Computed values

LDA gives HfMoSe2Te2 (space group #187) (remark: without LO-TO splitting) an ω_max(Γ) of 319 cm^-1.

r²SCAN+SOC predicts that FeSnSi (space group #139) has a magnetization M of 0.38 μB per atom.

PBEsol predicts that Pd (space group Fm-3m) (+1.6% biaxial strain in the (110) plane) has a bulk resistivity at room temperature of 8.3 μΩ cm. Measurements on unstrained Pd (fcc, Fm-3m) find a resistivity of 10.8 μΩ cm (273 K).

SOGGA11 gives NbPt2 (space group #71) a minimum optical phonon frequency ω_min at the Γ point (imaginary modes negative) of 102.1 cm^-1.

r2SCAN predicts that Pb4CGe3 (space group P-4m2) (+3% biaxial strain in the (001) plane) has an out-of-plane strain normal to (001) of -3.348 %.

HSE06 gives Mo ((111)-plane biaxial strain: +1.6%, cell clamped out of plane) a density of states within about 0.2 eV of the Fermi energy of 0.451 states/eV per atom and a mean Fermi velocity ⟨v_F⟩ of 9.406 10⁵ m/s.

PBEsol gives Mn2P (space group #140) ([001]–[110] shear strain: +1.2%) a computed bandgap energy of 0.00 eV. In the lab, unstrained Mn2P (P-62m) shows a band gap of 0 eV (a metal, no gap).

PBEsol predicts that W2CoB2 (space group #71) has a volume per atom of 10.1 A^3/atom. As measured, it has a volume of 10.26 Å³/atom (diffraction).